Y2InS4 (Fd-3m) | r²SCAN | crystal density: 3.84 g/cm³ | energy above the convex hull of competing phases: 81 meV per atom | atomisation energy per atom: 5.05 eV/atom | D(E_F): 0.40 per eV per atom
Ag₃Au₂Ga₅O₁₀ (R3m) | HSE06 | calculated minimum direct energy gap: 2.64 eV
CrVP₂S₆ (C2) | r2SCAN+rVV10 (remark: the magnetic order is undecided) | magnetization M: 0.00 μB/atom
WOCl2 (P42/mcm) | r2SCAN+U+rVV10 (remark: the magnetic order is undecided) | maximum local magnetic moment: 1.21 μB | J_s: 0.29 T | ferromagnetic stabilization energy relative to the lowest competing magnetic order: 0.0 meV per magnetic atom
BaFeON (Cmce) | r²SCAN | calculated minimum direct energy gap: 1.61 eV
LiCrO₃F (P6₃mc) | HSE06 | calculated minimum direct energy gap: 3.94 eV
BaLu2NiO5 (Immm) | r²SCAN | crystal density: 8.81 g/cm³ | energy above the convex hull of competing phases: 28 meV per atom | atomisation energy per atom: 6.32 eV/atom
Li₆Ge₂O₇ (P-1) | r²SCAN | magnetization M: 0.00 μB/atom
Nb₂Tc (I4/mmm) | r²SCAN | crystal density: 9.41 g/cm³ | energy above the convex hull of competing phases: -11 meV per atom | atomisation energy per atom: 6.69 eV/atom | D(E_F): 0.41 per eV per atom
NaAgAl₂S₄ (I-4) | HSE06 | calculated band gap: 3.58 eV
SrEuPI (C2/m) | r²SCAN | magnetization M: 1.75 μB/atom
Cu3I4 (P-43m) | r2SCAN+D3 | volume: 29.2 Å³ per atom
elpasolite Cs₂KTbCl₆ | r2SCAN0 (remark: 4f moments left out) | magnetization M: 0.00 μB/atom
Li₅NiO₄ (Aea2) | r²SCAN | volume: 9.4 Å³ per atom
V2O3(OH) (Pm) | r2SCAN+U+rVV10 | calculated band gap: 0.43 eV
V₂CrB₆ (P6/mmm) | r²SCAN | magnetization M: 0.17 μB/atom
Zr₂IBr₃ (P3m1) | r2SCAN+rVV10 | calculated band gap: 0.32 eV
Eu2Sc5O9 (C2/m) | r²SCAN | crystal density: 5.68 g/cm³ | energy above the convex hull of competing phases: 23 meV per atom | atomisation energy per atom: 6.71 eV/atom | D(E_F): 0.10 per eV per atom
LiCuMgS₂ (P2/m) | r2SCANh | calculated band gap: 2.97 eV
FeF₄ (P2₁/c) | HSE06 | HSE06 band gap reduction on ferromagnetic spin alignment: 1.13 eV | E_g (HSE06, FM): 2.18 eV
LuSe₂ (P2₁/c) | r2SCAN+rVV10 | ΔH_f: -1.69 eV/atom
BaRhGe₃ (I4mm) | r²SCAN | magnetization M: 0.00 μB/atom
Zr₂WNiSi₂ (P-62m) | r²SCAN | magnetization M: 0.00 μB/atom
V₄Se₅S₄I₄ (P4/nmm) | r2SCAN+D4 | calculated minimum direct energy gap: 0.88 eV
NaLi2F3 (Cmc21) | HSE06 | calculated band gap: 8.78 eV
ZrV₂S₄ (C2/m) | r2SCAN+D4 | crystal density: 4.13 g/cm³ | energy above the convex hull of competing phases: 41 meV per atom
LiGaB2O5 (P-1) | DD-r2SCANH with spin-orbit coupling | calculated band gap: 8.50 eV
NaAgSe (P4/nmm) | HSE06 | calculated band gap: 0.94 eV
K2PdI2Br4 (Imm2) | r2SCAN+rVV10 | crystal density: 4.35 g/cm³ | energy above the convex hull of competing phases: 35 meV per atom | atomisation energy per atom: 2.69 eV/atom
Cu2TiAl (P4/mmm), no spin | r²SCAN | crystal density: 6.25 g/cm³ | atomisation energy per atom: 4.32 eV/atom | D(E_F): 0.42 per eV per atom
Rb₂AgTaS₄ (Fddd) | r2SCAN+rVV10 | volume: 29.0 Å³ per atom [measured: volume 29.64 Å³/atom (diffraction)]
Eu₂MgHfO₆ (R3) | PBEsol | energy to promote an f electron to empty band states (Hubbard-I limit): 8.3 eV